Computed values

formula; symmetry; system; method; remark; result; expt.
Co2NiGa3; P4/mmm, no. 123; (110) surface plane, 7.9-Å-thick slab; HSE06; -; calculated band gap 0.00 eV; -
BaAu2SnS4; I222, no. 23; Cl_S, 1 in every 16 substituted; r2SCAN; -; "net spin moment of the cell 1 μB; largest spin moment on one atom 0.192 μB"; -
La2AgAl7; P-4m2, no. 115; Sn_Al (site 2 of 5), 1 in every 28 substituted; PET-MAD-S 1.6 (machine-learned potential); -; substitution energy 0.35 eV; -
WC-type ZrTe; -; Na_Zr, 6.25% Na substitution; r2SCAN; -; "lattice constant a 3.833 Å; lattice constant c 3.867 Å; mean distance from the doped site to its 6 nearest neighbours 2.979 Å; change in volume per atom 1.336 %"; -
MoPt2; Immm, no. 71; (100) surface plane, 5.5-Å-thick slab; PBEsol; -; surface energy 2.53 J/m²; -
chalcopyrite AgInS2; I-42d; Ga substituting for In, 1 in 10; r2SCAN; -; substitution energy -0.20 eV; -
YBiO4; P2/c, no. 13; (001) surface plane, 10.9-Å-thick slab; LDA; -; electron affinity 6.54 eV; -
Mg4Pd3Au; R-3m, no. 166; (11-20) surface plane, 6.7-Å-thick slab; PBEsol; -; work function 4.15 eV; -
AgIn5S4Se4; P-42m; As substituting for Se, 1 in 8; r2SCAN; -; substitution energy 1.52 eV; -
Sr2Ni4Ga3Sn; C222; Fe substituting for Ni (site 2 of 3), 1 in 12; PBEsol; -; "density of states within about 0.4 eV of the Fermi level 0.640 states/eV per atom; spin polarisation near the Fermi level -7.32 %; largest spin moment on one atom 1.781 μB"; -
Mo2SnS6; P3m1; Fe substituting for Mo (site 1 of 2), 1 in 8; LDA; doubtful: it includes the strain energy of another functional's geometry; substitution energy 2.96 eV; -
inverse spinel NiFe2O4; Imma, no. 74; -; PBEsol+DMFT; -; "largest lasting moment of a d shell in the paramagnet 4.741 μB; largest instantaneous moment of a d shell 4.765 μB"; -
Ba2PtGa; R3m; -; HISS; -; density of states within about 0.4 eV of the Fermi level 0.756 states/eV per atom; -
HfTiAg2; P4mm; (110) surface, 9.4 Å film; PET-OMAD-S (machine-learned potential); -; surface energy 1.69 J/m²; -
Sc3Sn; Pm-3m; (111) surface, 10.3 Å film; PBEsol; -; "mean distance to the nearest neighbour 3.124 Å; distance between the film's outermost nuclei 7.729 Å; shortest distance between two atoms 3.118 Å"; -
AgCoCl3; -; neutral v_Ag in a sheet, supercell size: 20 atoms; HSE06; not the ground state; "calculated widest gap near the Fermi level 2.348 eV; calculated gap between filled and empty levels 0.000 eV; net spin moment of the cell 13 μB; largest spin moment on one atom 2.562 μB"; -
Pt12GaPbAl2; I4/mmm, no. 139; -; MACE-MPA-0 (machine-learned potential); -; volume 15.8 Å³ per atom; -
Sc2BiSbS4; C2, no. 5; -; LDA; -; density of states within about 0.4 eV of the Fermi level 0.169 states/eV per atom; -
La2Cu2GeSn; P-6m2; neutral La vacancy, 24-atom cell, from the pure elements; PBEsol; -; defect formation energy 3.94 eV; -
Mg3MnN3; Cmcm, no. 63; neutral v_N (5-fold site), supercell size: 28 atoms; BEEF-vdW; -; "net spin moment of the cell 1 μB; largest spin moment on one atom 2.922 μB"; -
FeNi14Si; P4/mmm; -; r2SCAN+rVV10; -; "density of states within about 0.4 eV of the Fermi level 0.975 states/eV per atom; spin polarisation near the Fermi level -64.59 %; largest spin moment on one atom 3.146 μB"; -
HfZr3P3O; Immm, no. 71; -; PBEsol; doubtful: the cell and its end members may not have kept one structure; energy of mixing from Zr4P3O and Hf4P3O in the Cmmm structure -4.445 meV/atom; -
Pd3Au4; Immm; neutral Pd-on-Au antisite (next to 4 Au and 8 Pd), 35-atom cell, Au-rich; r2SCAN+SOC; doubtful: it includes the strain energy of another functional's geometry; defect formation energy 0.53 eV; -
Sb5Se8; F-43m, no. 216; (001) surface plane, 17.5-Å-thick slab; rev-vdW-DF2; doubtful: the cells may differ in a second way, such as a distortion that only some of them made, so their differences needn't come from the stated change; density of states within about 0.2 eV of the Fermi level 0.225 states/eV per atom; -
Sr6IrRhC6P4N2; Pm; -; HSE06; -; calculated band gap 0.46 eV; -
Zr2CuAs4; P-4m2, no. 115; neutral Kr_i, supercell size: 28 atoms; r2SCAN; -; largest shift of a host atom 2.534 Å; -
YNb2O6; C2/m, no. 12; (010) surface plane, 5.7-Å-thick slab; SevenNet-0 (machine-learned potential); -; surface energy 0.63 J/m²; -
V2Pt3; I4/mmm, no. 139; neutral B_i, platinum-rich, 25 atoms/cell; MS-B86bl; doubtful: it includes the strain energy of another functional's geometry; defect formation energy 1.19 eV; -
NiAg8In5; Amm2, no. 38; -; r2SCAN; doubtful: the k-mesh, or the interpolation on it, may be too coarse; "lattice constant a 4.626 Å; lattice constant b 3.082 Å; lattice constant c 36.47 Å"; -
Sc2SnAs; R-3m; neutral Sc-on-As antisite, 28-atom cell, from the pure elements; PET-OMat-S (machine-learned potential); -; defect formation energy 5.16 eV; -
Hf5SSe8Te; Cm; sheet, 2 layers; HSE06+D3; -; calculated smallest direct gap 1.733 eV; -
L10 CoPt; -; -; r2SCAN; -; "lattice constant a 2.673 Å; lattice constant c 3.735 Å"; a = 2.691, c = 3.684 Å (diffraction)